DFT results

We ran DFT-HSE06 on SiBr3 (hexabromodisilane) in C2/m (applied [100]–[010] shear of +3.38%) and found that its calculated minimum direct energy gap is 5.129 eV.
When Cr2S3 (chromium(III) sulfide) in R-3 is calculated with DFT-HSE06, the calculated minimum direct energy gap is 1.269 eV and the maximum spin magnetic moment on a single atom is 2.606 Bohr magnetons. As measured, it has a band gap of 0.98 eV (powder, UV-Vis absorption) and an ordered moment of 1.82 μB (β, for Cr, 4.2 K, Cr III site).
We ran mBJ on ordered HgS0.75Te0.25 in Cm (4 GPa) and found that its calculated minimum direct energy gap is 0.341 eV.
We ran LDA (VWN) on ordered Li0.5Na0.5Cl0.5Br0.5 in R3m (under biaxial strain of -1.5% in the (0001) plane) and found that its calculated minimum direct energy gap is 4.113 eV.
When H2ZnSO5 in P-1 (-3.6% equibiaxial strain in (100), other strain components zero) is calculated with HSE06@PBE, the calculated minimum direct energy gap is 7.009 eV.
We ran r2SCAN+rVV10 on ScAlO3 (scandium aluminate) in I4/mcm (12 GPa) and found that its calculated minimum direct energy gap is 3.158 eV.
We ran HSE06@PBE on SnO2 (tin dioxide) in R32 and found that its calculated minimum direct energy gap is 3.714 eV. Experiment gives SnO2 (tetragonal, P42/mnm) a band gap of 3.6 eV.
When CaMg2Bi2 in P-3m1 (under uniaxial strain of -4.5% in the [11-20] direction, other dimensions fixed) is calculated with DFT-PBEsol, the calculated minimum direct energy gap is 0.558 eV.
We ran HSE06+D3(BJ) on InGa2As3 in P63mc and found that its calculated minimum direct energy gap is 0.389 eV.
We ran HSE06@PBE on SnSi5 in Imm2 and found that its calculated minimum direct energy gap is 1.103 eV.
We ran DFT-HSE06 on cubic perovskite lanthanum aluminate (+2.25% equibiaxial strain in (001), other strain components zero) and found that its calculated minimum direct energy gap is 4.821 eV. When unstrained LaAlO3 (R-3c) is measured, the band gap is 5.6 eV (single crystal, optical measurement).
When a sheet of GeSb2Se4 (+0.75% biaxial strain in its plane) is calculated with rev-vdW-DF2 (remark: doubtful: the gap is so narrow that the bands may be crossed or inverted), the calculated minimum direct energy gap is 0.375 eV.
When Ruddlesden-Popper strontium orthostannate in I4/mmm (+2% equibiaxial strain in (100), other strain components zero) is calculated with B3LYP, the calculated minimum direct energy gap is 4.861 eV. Measurements on unstrained Sr2SnO4 (Cmce) find an optical gap of 4.6 eV (roughly, at an unstated temperature, by optical absorption).
We ran DFT-PBEsol on Cu5Cl4Br in I4/mmm and found that its calculated minimum direct energy gap is 1.369 eV.
We ran HSE06+D3(BJ) on CuAsBr4 in C2/m and found that its calculated minimum direct energy gap is 1.486 eV.
When ordered Hg0.25Zn0.75S in P3m1 (under biaxial strain of +0.75% in the (0001) plane) is calculated with HSE06@PBE, the calculated minimum direct energy gap is 1.738 eV.
We ran WC on Sn2CoTaO6 in Fm-3m and found that its calculated minimum direct energy gap is 0.683 eV.
When A-type scandium oxide is calculated with DFT-PBEsol, the calculated minimum direct energy gap is 3.916 eV. When Sc2O3 (Ia-3) is measured, the band gap is 6.3 eV.
When rutile (titanium dioxide) (under biaxial strain of +2.25% in the (001) plane) is calculated with PBE0, the calculated minimum direct energy gap is 4.060 eV. Experiment gives unstrained TiO2 (rutile, P42/mnm) a smallest direct gap of 3.2 eV.
When ordered Ca0.5Ba0.5TiO3 in P4/mmm (lattice fixed to that of CaPbTi2O6) is calculated with DFT-HSE06, the calculated minimum direct energy gap is 3.481 eV.
When ZrSi5N8 in I-4 (-1.5% biaxial strain in the (001) plane) is calculated with HSE06@PBE, the calculated minimum direct energy gap is 4.851 eV.
We ran PBE0@PBE on 2H-gallium phosphide (under biaxial strain of +1.6% in the (10-10) plane) and found that its calculated minimum direct energy gap is 2.656 eV. Experiment gives GaP (P63mc) a band gap of 2.19 eV (nanostructure, film, 10 K, photoluminescence excitation).
When SrCdF4 in P4/mmm is calculated with GW (G0W0 from PBE), the calculated minimum direct energy gap is 7.171 eV.
We ran DFT-PBEsol on CsGeBr3 (cesium germanium bromide) in Pm-3m (lattice fixed to that of CsSnBr3) and found that its calculated minimum direct energy gap is 1.026 eV.